{"compound": "Al₁₀Cu₃Se₁₇", "space_group": "C2, No. 5", "method": "DFT (r2SCAN)", "remark": "the magnetic order is undecided", "largest atomic moment [μB]": 0.18, "magnetisation [T]": 0.02, "size of the spin polarisation at Fermi level [%]": 91, "lead of parallel spins over the best other order [meV per magnetic atom]": 0.0}
{"compound": "BaRu₈Ta₁₀", "space_group": "P4/mmm, No. 123", "method": "DFT (r2SCAN)", "largest atomic moment [μB]": 0.31, "magnetisation [T]": 0.00, "size of the spin polarisation at Fermi level [%]": 0.00, "lead of parallel spins over the best other order [meV per magnetic atom]": -10.1}
{"compound": "B₂Co₅FeTa₂", "space_group": "P4/mbm, No. 127", "method": "DFT (r2SCAN)", "largest atomic moment [μB]": 3.09, "magnetisation [T]": 0.94, "size of the spin polarisation at Fermi level [%]": 76, "lead of parallel spins over the best other order [meV per magnetic atom]": 48}
{"compound": "Ag₂CrFS₂", "space_group": "P3̄m1, No. 164", "method": "DFT (r2SCAN)", "remark": "the magnetic order is undecided", "largest atomic moment [μB]": 2.83, "magnetisation [T]": 0.00, "lead of parallel spins over the best other order [meV per magnetic atom]": -1}
{"compound": "AgO₃Pt", "space_group": "Cmmm, No. 65", "method": "DFT (r2SCAN)", "largest atomic moment [μB]": 0.19, "magnetisation [T]": 0.00, "size of the spin polarisation at Fermi level [%]": 0.00, "lead of parallel spins over the best other order [meV per magnetic atom]": -8}
{"compound": "LiBa15GdNi15O32", "space_group": "P1", "method": "r2SCAN+U", "largest atomic moment [μB]": 6.85, "magnetisation [T]": 0.00, "lead of parallel spins over the best other order [meV per magnetic atom]": -1}
{"compound": "Nb17V16Ge15", "space_group": "Cm", "method": "DFT (r2SCAN)", "largest atomic moment [μB]": 0.70, "magnetisation [T]": 0.00, "size of the spin polarisation at Fermi level [%]": 6}
{"compound": "CoGeTeO6", "space_group": "Cm", "method": "r2SCAN+U", "largest atomic moment [μB]": 2.59, "magnetisation [T]": 0.00, "lead of parallel spins over the best other order [meV per magnetic atom]": -5}
{"compound": "O₄Y₃", "space_group": "P3̄m1, No. 164", "method": "r2SCAN+rVV10", "remark": "the magnetic order is undecided", "largest atomic moment [μB]": 0.05, "magnetisation [T]": 0.09, "size of the spin polarisation at Fermi level [%]": 56}
{"compound": "Ba₂₁P₄S₁₄", "space_group": "C2/m, No. 12", "method": "r2SCAN+rVV10", "remark": "the magnetic order is undecided", "largest atomic moment [μB]": 0.03, "magnetisation [T]": 0.01, "size of the spin polarisation at Fermi level [%]": 28}
{"compound": "CoN₂Re₅", "space_group": "Pmm2, No. 25", "method": "DFT (r2SCAN)", "largest atomic moment [μB]": 0.99, "magnetisation [T]": 0.00, "size of the spin polarisation at Fermi level [%]": 0.00, "lead of parallel spins over the best other order [meV per magnetic atom]": -4.2}
{"compound": "Ce₂O₄Sr", "space_group": "Cmcm, No. 63", "method": "DFT (r2SCAN)", "remark": "the magnetic order is undecided", "largest atomic moment [μB]": 0.88, "magnetisation [T]": 0.20, "size of the spin polarisation at Fermi level [%]": 91, "lead of parallel spins over the best other order [meV per magnetic atom]": 0.5}
{"compound": "Ni₁₁O₁₃Zn₂", "space_group": "Immm, No. 71", "method": "r2SCAN+U", "largest atomic moment [μB]": 1.67, "magnetisation [T]": 0.00, "lead of parallel spins over the best other order [meV per magnetic atom]": -95}
{"compound": "BNi₁₃Pd₃", "space_group": "R3̄m, No. 166", "method": "DFT (r2SCAN)", "largest atomic moment [μB]": 0.87, "magnetisation [T]": 0.55, "size of the spin polarisation at Fermi level [%]": 68, "lead of parallel spins over the best other order [meV per magnetic atom]": 20}
{"compound": "CuAs2O4", "space_group": "P42/mbc", "observed": "net moment = 0.15 μB/atom (at 1.85 K, by SQUID magnetometry, on randomly oriented crystals)", "method": "DFT (r2SCAN)", "largest atomic moment [μB]": 0.69, "magnetisation [T]": 0.11, "lead of parallel spins over the best other order [meV per magnetic atom]": 1}
{"compound": "Co₃Ga₂Mn₃", "space_group": "Pmmm, No. 47", "method": "DFT (r2SCAN)", "remark": "the magnetic order is undecided", "largest atomic moment [μB]": 3.58, "magnetisation [T]": 1.75, "size of the spin polarisation at Fermi level [%]": 22, "lead of parallel spins over the best other order [meV per magnetic atom]": 2}
{"compound": "V3(PO4)2", "space_group": "P4332", "method": "r2SCAN+U", "largest atomic moment [μB]": 2.19, "magnetisation [T]": 0.00, "lead of parallel spins over the best other order [meV per magnetic atom]": -199}
{"compound": "O₁₀RhSn₂Sr₄", "space_group": "P2₁/c, No. 14", "method": "DFT (r2SCAN)", "remark": "the magnetic order is undecided", "largest atomic moment [μB]": 0.52, "magnetisation [T]": 0.05, "lead of parallel spins over the best other order [meV per magnetic atom]": 0.0}
{"compound": "Ba₂H₂Ir₃Ni₄Y₂", "space_group": "C2/m, No. 12", "method": "DFT (r2SCAN)", "remark": "the magnetic order is undecided", "largest atomic moment [μB]": 0.16, "magnetisation [T]": 0.00, "size of the spin polarisation at Fermi level [%]": 0.00, "lead of parallel spins over the best other order [meV per magnetic atom]": -0.8}
{"compound": "B₄Mn₃Zn", "space_group": "Pmmm, No. 47", "method": "DFT (PBEsol)", "largest atomic moment [μB]": 1.64, "magnetisation [T]": 0.00, "size of the spin polarisation at Fermi level [%]": 0.00, "lead of parallel spins over the best other order [meV per magnetic atom]": -24}
{"compound": "Al₁₈Ga₄Mg₂Na₂NiO₄₁Ti₂", "space_group": "R3m, No. 160", "method": "DFT (r2SCAN)", "largest atomic moment [μB]": 1.62, "magnetisation [T]": 0.00, "lead of parallel spins over the best other order [meV per magnetic atom]": -3}
{"compound": "Co₃Ni₃Ti₂", "space_group": "Pmmm, No. 47", "method": "DFT (r2SCAN)", "largest atomic moment [μB]": 1.26, "magnetisation [T]": 0.33, "size of the spin polarisation at Fermi level [%]": 79, "lead of parallel spins over the best other order [meV per magnetic atom]": 18}
{"compound": "O₂₀SiV₇", "space_group": "P1̄, No. 2", "method": "r2SCAN+U", "largest atomic moment [μB]": 0.51, "magnetisation [T]": 0.00, "lead of parallel spins over the best other order [meV per magnetic atom]": -2}
{"compound": "La₄NO", "space_group": "P4/nmm, No. 129", "method": "DFT (r2SCAN)", "remark": "the magnetic order is undecided", "largest atomic moment [μB]": 0.11, "magnetisation [T]": 0.06, "size of the spin polarisation at Fermi level [%]": 13}